DFT results

- hexagonal thorium germanide Th₅Ge₃ [P6₃/mcm]: r2SCAN+rVV10 net spin moment 0.00 μ_B/atom
- BaPt [P63/mmc], (11-24) surface: r²SCAN specific surface energy 0.69 J m⁻²
- triclinic copper germanide Cu₁₃Ge₂ [P1̄]: GGA-PBEsol K0 156 GPa
- orthorhombic intermetallic Ca₂Ga₃(331) slab [Fdd2]: r²SCAN (remark: on the second side of (331), nearest to Ca) kinetic barrier to dissociation of surface-bound H₂ with the r2SCAN meta-GGA 0.10 eV, energy of the H₂ dissociation transition state with the r2SCAN functional -0.01 eV
- tetragonal scandium palladium selenide ScPd₅Se [P4/mmm]: r²SCAN mass per unit volume 9.46 g/cm³, energy above the convex hull of competing phases 29 meV atom⁻¹, energy of cohesion 4.48 eV atom⁻¹, D(EF) 0.52 per eV per atom
- orthorhombic intermetallic ZrBi₂ [Pnnm]: r2SCAN+rVV10 E_surf for the lowest-energy termination of the most easily formed face 0.57 J m⁻²
- columbite-type magnesium niobate(011) slab: r2SCAN+rVV10 (remark: perhaps lowered by a distortion) specific surface energy 1.33 J m⁻²
- Ni3Pt4Al [I4/mmm]: r²SCAN elongation of the equilibrium crystal habit 1, flatness of the crystal's equilibrium form 1.03, area-averaged γ of the equilibrium crystal shape (ECS) 1.86 J m⁻², E_f of a 5 nm nanoparticle -0.214 eV atom⁻¹, ECS sphericity 0.92
- Li6Zr2O7 [C2/c]: HSE computed E_gap 5.70 eV
- Sc11Nb3O24 [P1], Mn on Sc's site: the study of a defect (r2SCAN, against HSE06's band edges) E_form (mid-gap Fermi level, growth conditions favoring the defect) 0.35 eV
- monoclinic intermetallic Fe₃Ni₆Ga [P2₁/m]: r²SCAN K0 193 GPa
- rock-salt CaS [Fm-3m]: r²SCAN atomic volume 23.1 A^3/atom [experiment: volume = 23.03 Å³/atom (diffraction)]
- tetragonal hafnium aluminum silicide Hf₂AlSi₂ [P4/mbm]: r²SCAN net spin moment 0.00 μ_B/atom
- trigonal CoGa₁₅Si₁₆O₄₈ [P31m]: r²SCAN mass per unit volume 4.23 g/cm³, energy above the convex hull of competing phases 95 meV atom⁻¹, energy of cohesion 5.66 eV atom⁻¹
- orthorhombic Sc₄CS₂ [Cmmm]: r2SCAN+rVV10 K0 94 GPa
- monoclinic InGa₁₁Si₃₆C₃₆N₁₂ [Cm]: r²SCAN computed E_gap 3.01 eV